Calculated properties

Ta2V3Fe (space group R-3m, rhombohedral)
functional: r²SCAN+rVV10
electronic DOS in a window of about ±0.2 eV centered on the Fermi energy: 0.806 states/eV per atom

MnPd2Ga (space group Fm-3m)
functional: r²SCAN+SOC
calculated band-gap energy: 0.0 eV

Rb4RuO4 (space group C2/m, monoclinic), +2.25% [100]/[010] shear strain
functional: WC
total magnetic moment per atom: 0.2 μB/atom

BiVO4 (space group I4_1/a, tetragonal), keeping the InVO4 lattice
functional: MACE-MPA-0 (machine-learned potential)
remark: without LO-TO splitting
ω_max(Γ): 861 cm⁻¹
lab value: unstrained BiVO4 (monoclinic scheelite (clinobisvanite), C2/c): highest zone-centre phonon = 826 cm⁻¹ (powder, Raman spectroscopy)

Ta2W2MoN5 (space group P3m1, trigonal), +0.8% [0001] uniaxial strain
functional: MS-PBEl
volume: 10 Å³/atom

InSb-IV (space group Cmcm, orthorhombic), +1.2% [001] uniaxial strain
functional: PBEsol
lowest zone-center optical phonon frequency (negative if imaginary): 16.56 cm⁻¹

YNiSiN (space group P4/nmm)
functional: r2SCAN
volume: 14 Å³/atom

AlGa3Se4Te2 (space group Cm)
functional: GW (G0W0 from HSE06)
calculated band-gap energy: 2.2 eV

Cr3IrN (space group Pm-3m, cubic)
functional: PBEsol+SOC
electronic DOS in a window of about ±0.4 eV centered on the Fermi energy: 1.190 states/eV per atom

KNa2Sb (space group Fm-3m)
functional: LDA
volume: 27 Å³/atom

KLaTi2O6 (space group Imm2, orthorhombic)
functional: PBEsol+U
volume: 12 Å³/atom

AlB2P2As (space group I-4m2, tetragonal), -1% (001) biaxial strain
functional: SCAN
volume: 15 Å³/atom

NaTlS2 (space group P-6m2, hexagonal)
functional: HSE06
remark: doubtful: it includes the strain energy of another functional's geometry
heat of formation: -0.6 eV per atom

SnC7 (space group P-43m)
functional: EV93
remark: doubtful
effective mass of electrons: 0.47 m₀

NaLi2V3O6 (space group Cm, monoclinic)
functional: PBEsol
bulk elastic modulus: 173 GPa

LaEr2Al (space group P4/mmm, tetragonal)
functional: MACE-MPA-0 (machine-learned potential)
volume: 28 Å³/atom